Q: What does HSE06 hybrid DFT give for cubic ZnPdNiIn (space group F-43m, #216) (remark: without LO-TO splitting)?
A: The highest optical phonon frequency at Γ is 184 cm-1.

Q: What does r2SCAN meta-GGA give for cubic InGeSb (space group P2_13, #198) (on the lattice of AuGeSb) (remark: without LO-TO splitting)?
A: The highest optical phonon frequency at Γ is 235 cm-1.

Task: estimate the DFT (PBEsol) result for RbBaBi (space group P63/mmc) (remark: without LO-TO splitting).
Answer: highest optical phonon frequency at Γ 92 cm-1

Task: estimate the DFT (PBEsol) result for tetragonal LaPdAsF (space group P4/nmm, #129) (remark: without LO-TO splitting).
Answer: highest optical phonon frequency at Γ 250 cm-1

Task: estimate the GFN1-xTB (tight binding) result for rhombohedral Ga5As4Sb (space group R3m, #160) (at 6 GPa) (remark: without LO-TO splitting).
Answer: highest optical phonon frequency at Γ 286 cm-1

Q: What does r2SCAN meta-GGA give for AgCuZnSiSe4 (space group I-4) (remark: without LO-TO splitting)?
A: The highest optical phonon frequency at Γ is 383 cm-1.

Task: estimate the r2SCAN meta-GGA result for tetragonal FeGa2Te4 (space group P-42m, #111) (-2.4% uniaxial strain along [001]) (remark: not the ground state; without LO-TO splitting).
Answer: highest optical phonon frequency at Γ 226 cm-1

Q: What does DFT (PBEsol) give for Ca2ZnY (space group P4mm) (remark: without LO-TO splitting)?
A: The highest optical phonon frequency at Γ is 159 cm-1.

Q: What does HSE06 hybrid DFT give for Nb2WMo (space group Fm-3m) (remark: without LO-TO splitting)?
A: The highest optical phonon frequency at Γ is 253 cm-1.

Task: estimate the PET-MAD-S 1.6 (machine-learned potential) result for cubic Li3TaS4 (space group P-43m, #215) (remark: without LO-TO splitting).
Answer: highest optical phonon frequency at Γ 450 cm-1

Q: What does HSE06 hybrid DFT give for LaAuZnP2 (space group P3m1) (remark: without LO-TO splitting)?
A: The highest optical phonon frequency at Γ is 286 cm-1.

Q: What does HSE12s give for BiAg2GaS4 (space group I-4) (remark: without LO-TO splitting)?
A: The highest optical phonon frequency at Γ is 340 cm-1.

Task: estimate the r2SCAN meta-GGA result for In2Ga4P3Sb3 (space group P3m1) (remark: without LO-TO splitting).
Answer: highest optical phonon frequency at Γ 354 cm-1

Task: estimate the DFT (PBEsol) result for monoclinic Co2SbAsSe2 (space group P2_1, #4) (on the lattice of Co2SbAsS2) (remark: without LO-TO splitting).
Answer: highest optical phonon frequency at Γ 359 cm-1

Task: estimate the DFT (PBEsol) result for SrMg2In (space group F-43m) (remark: without LO-TO splitting).
Answer: highest optical phonon frequency at Γ 194 cm-1

Task: estimate the SevenNet-l3i5 (machine-learned potential) result for MoSiC2 (space group P63mc) (remark: without LO-TO splitting).
Answer: highest optical phonon frequency at Γ 911 cm-1

Q: What does rVV10 give for monoclinic TeSe2 (space group C2, #5) (remark: doubtful: it relaxed to a cell whose proportions differ from the given one's by over 8%; without LO-TO splitting)?
A: The highest optical phonon frequency at Γ is 166 cm-1.

Q: What does DFT (PBEsol) give for hexagonal NaNbSe2 (space group P6_3/mmc, #194) (remark: without LO-TO splitting)?
A: The highest optical phonon frequency at Γ is 315 cm-1.

Q: What does PET-MAD-S 1.6 (machine-learned potential) give for LiHfRhGe (space group F-43m) (remark: without LO-TO splitting)?
A: The highest optical phonon frequency at Γ is 366 cm-1.

Q: What does DFT (PBEsol) give for orthorhombic Ca3SiF2 (space group Cmcm, #63) (remark: without LO-TO splitting)?
A: The highest optical phonon frequency at Γ is 444 cm-1.

Q: What does SevenNet-0 (machine-learned potential) give for tetragonal Pt4Pd3In (space group I4/mmm, #139) (on the lattice of Pt4Pd3Al) (remark: without LO-TO splitting)?
A: The highest optical phonon frequency at Γ is 171 cm-1.

Q: What does r2SCAN+D3(BJ) give for BrF5 (space group Cmc21) (at 3 GPa) (remark: without LO-TO splitting)?
A: The highest optical phonon frequency at Γ is 689 cm-1.

Q: What does r2SCAN meta-GGA give for orthorhombic Cs3TaS2Se2 (space group Fmm2, #42) (+2% biaxial strain in the (001) plane, other dimensions held) (remark: without LO-TO splitting)?
A: The highest optical phonon frequency at Γ is 429 cm-1.

In the lab, SiC (3-layer polytype, F-43m) shows a highest zone-centre phonon of 795 cm⁻¹ (Raman).
Q: What does DFT (PBEsol) give for 27R-SiC (remark: without LO-TO splitting)?
A: The highest optical phonon frequency at Γ is 940 cm-1.

Q: What does PET-OMat-S (machine-learned potential) give for monoclinic W2AlGaS8 (space group Cm, #8) (+4.5% shear strain between [010] and [100]) (remark: without LO-TO splitting)?
A: The highest optical phonon frequency at Γ is 438 cm-1.

Q: What does DFT (PBEsol) give for tetragonal ScTiAuGa (space group P4mm, #99) (remark: without LO-TO splitting)?
A: The highest optical phonon frequency at Γ is 235 cm-1.

Task: estimate the rev-vdW-DF2 result for rhombohedral KRhSe2 (space group R3m, #160) (remark: without LO-TO splitting).
Answer: highest optical phonon frequency at Γ 227 cm-1

Q: What does HSE06 hybrid DFT give for ZrWO4 (space group Pc) (remark: without LO-TO splitting)?
A: The highest optical phonon frequency at Γ is 717 cm-1.

Q: What does PBE0-1/3 give for β-cristobalite AlPO4 (space group F-43m, #216) (remark: without LO-TO splitting)?
A: The highest optical phonon frequency at Γ is 1224 cm-1.

Q: What does PET-OMat-S (machine-learned potential) give for orthorhombic Cs3Au2Br (space group Immm, #71) (remark: without LO-TO splitting)?
A: The highest optical phonon frequency at Γ is 67 cm-1.

Task: estimate the HSE06 hybrid DFT result for trigonal In4NP2Sb (space group P3m1, #156) (remark: without LO-TO splitting).
Answer: highest optical phonon frequency at Γ 531 cm-1

Q: What does MACE-MPA-0 (machine-learned potential) give for CdZnSn2As4 (space group I-4) (remark: without LO-TO splitting)?
A: The highest optical phonon frequency at Γ is 217 cm-1.